CaCuO2 (P4/mmm)
functional: DFT (PBEsol)
volume per atom: 11.5 Å³/atom

Au6In5 (C2/m)
functional: DFT (PBEsol)
volume per atom: 20.5 Å³/atom

WPd7 (I4/mmm), at 1.5 GPa
functional: PET-MAD-S 1.6 (machine-learned potential)
volume per atom: 14.8 Å³/atom

RbKC2 (Pmm2)
functional: DFT (PBEsol)
volume per atom: 25.3 Å³/atom

BaSr2O3 (C2/c)
functional: r2SCAN meta-GGA
volume per atom: 18.5 Å³/atom

Sb4N6Se (Pnnm)
functional: r2SCAN meta-GGA
volume per atom: 21.2 Å³/atom

CB4Cl6O (R3m)
functional: HSE06+D3
volume per atom: 23.0 Å³/atom
lab value: volume = 22.69 Å³/atom (292 K, diffraction)

Ga3BP4 (I-42m), 6 GPa
functional: GFN1-xTB (tight binding)
volume per atom: 18.4 Å³/atom

Sc3Zn (Pm-3m)
functional: r2SCAN meta-GGA
volume per atom: 21.2 Å³/atom

Pb9Sb8S21 (C2/c)
functional: SG4
volume per atom: 24.4 Å³/atom
lab value: volume = 25.10 Å³/atom (diffraction)

NbVSi3C5 (P3m1)
functional: r2SCAN meta-GGA
volume per atom: 11.3 Å³/atom

C2Cl4N3As (Cmcm)
functional: DFT-LDA
volume per atom: 18.3 Å³/atom

Nb3Si2 (P4/mbm), +0.8% (100) biaxial strain
functional: DFT (PBEsol)
volume per atom: 15.7 Å³/atom

Zr3PtS6Se2 (P3m1), -3% biaxial strain in the (0001) plane
functional: r2SCAN+D3(BJ)
volume per atom: 21.8 Å³/atom

hexagonal cadmium telluride, +0.8% (10-10) biaxial strain
functional: DFT (PBEsol)
volume per atom: 34.1 Å³/atom
lab value: unstrained CdTe (F-43m): volume = 34.01 Å³/atom (diffraction)

Ba2AgAl (R3m)
functional: SOGGA
volume per atom: 39.5 Å³/atom

Fe7Ni (Pmmm)
functional: HSE06 hybrid DFT
volume per atom: 12.2 Å³/atom

Ca3PSb (Pmmn)
functional: PET-OMAD-S (machine-learned potential)
volume per atom: 27.9 Å³/atom

Pb2SnZrO6 (P4/mmm)
functional: DFT (PBEsol)
volume per atom: 13.9 Å³/atom

V7Si (I4/mmm)
functional: LAK
volume per atom: 13.7 Å³/atom

Al5PSb4 (I-4), 3 GPa
functional: HSE06 hybrid DFT
volume per atom: 26.1 Å³/atom

Mg3Pb4S3Se4 (R3m)
functional: PET-OMAD-S (machine-learned potential)
volume per atom: 23.5 Å³/atom

Fe3Rh2PtNi2 (Cm)
functional: DFT (PBEsol)
volume per atom: 12.3 Å³/atom

Hg3ZnSTeSe2 (Amm2)
functional: optB88-vdW
volume per atom: 29.8 Å³/atom

Pb7STe6 (R-3m)
functional: DFT (PBEsol)
volume per atom: 32.2 Å³/atom

C12H12F4CuN2 (P-1)
functional: r2SCAN+D3(BJ)
volume per atom: 9.0 Å³/atom

CsLiHgF6 (P-31c)
functional: DFT (PBEsol)
volume per atom: 18.5 Å³/atom

C34H16 (P21/c), -0.75% (001) biaxial strain
functional: r2SCAN+D3(BJ)
volume per atom: 8.9 Å³/atom
lab value: unstrained C34H16 (P21/c): volume = 9.23 Å³/atom (100 K, diffraction)

Cu4CoSn2S7 (C2)
functional: HSE06 hybrid DFT
remark: not the ground state
volume per atom: 20.1 Å³/atom

α-magnesium sesquicarbide, 3 GPa
functional: PET-OMat-S (machine-learned potential)
volume per atom: 12.4 Å³/atom

Mg2HfAl (P4/mmm)
functional: HSE06 hybrid DFT
volume per atom: 19.6 Å³/atom

La6Bi3PSe2 (C2/m)
functional: HSE12
volume per atom: 32.0 Å³/atom